DFT results

Within DFT (r2SCAN), Sc6IrTe2 in P-62m (remark: the magnetic order is undecided) is found to have a magnetization M of 0.09 μ_B/atom. monoclinic calcium gallate was studied in DFT (r2SCAN) (remark: with most of the surface rearranged), where its elongation of the equilibrium morphology equals 1.061, its equilibrium morphology flatness equals 1.16, its percentage of total facet area from the dominant form in the equilibrium morphology equals 17 %, its Wulff-averaged surface energy equals 1.25 J/m^2, its formation energy of a 5-nanometer particle equals -2.325 eV/atom and its particle sphericity from the Wulff construction equals 0.95. Within r²SCANh, Ca16TiGe15N32 in #82 is found to have a computed band gap of 4.18 eV. Experimentally, GaO(OH) (Pnma) has a volume of 8.19 Å³/atom (diffraction). Within DFT (r2SCAN), beta-gallium oxyhydroxide is found to have a V/N of 7.9 Å3/atom. Within r²SCAN+rVV10, a (20-1) slab of Zn3Al2Te6 in #5 is found to have a surface energy per unit area of 0.44 J/m^2. PtPb2 in #140 was studied in r²SCAN+rVV10 (remark: with spin-orbit coupling), where its energy above the convex hull of competing phases equals 67 meV/atom. Within DFT (r2SCAN), In3Mo15Se19 in P21/m is found to have a bulk modulus B of 43 GPa. Within hybrid DFT (HSE06), CaAl2Si2-type BaCd2As2 is found to have a ΔHf of -0.76 eV/atom. Nd3Ni3Bi4 in #220 was studied in DFT (r2SCAN), where its V/N equals 23.8 Å3/atom. Ag2MgGeTe4 in #121 was studied in hybrid DFT (HSE06), where its computed minimum vertical gap between the valence and conduction bands equals 0.81 eV and its computed band gap including spin-orbit coupling equals 0.57 eV. LaTa3O9 in #62 was studied in DFT (r2SCAN), where its magnetization M equals 0.00 μ_B/atom. Sc31CrAg32 in #229 was studied in DFT (r2SCAN), where its ΔHf equals -0.25 eV/atom. The (510) surface of Mn3Pt7 in C2/m was studied in DFT (r2SCAN) (remark: on (510), next to Mn and Pt), where its r2SCAN E_act for surface dissociation of H2 (gas-phase initial state) equals 0.412 eV and its r²SCAN transition state energy for dissociative chemisorption of H2 equals 0.41 eV. Within DFT (r2SCAN), B2 MgPd is found to have a calculated density of 6.93 g/cm³, an energy above the convex hull of competing phases of -78 meV/atom, an atomization energy per atom of 3.63 eV/atom and a DOS at the Fermi level of 0.40 per eV per atom. Within r²SCANh, FeVMoO7 in #2 is found to have a magnetization M of 0.00 μ_B/atom. Within HSE06+D3, YTe7S16 in R-3m is found to have a magnetization M of 0.00 μ_B/atom.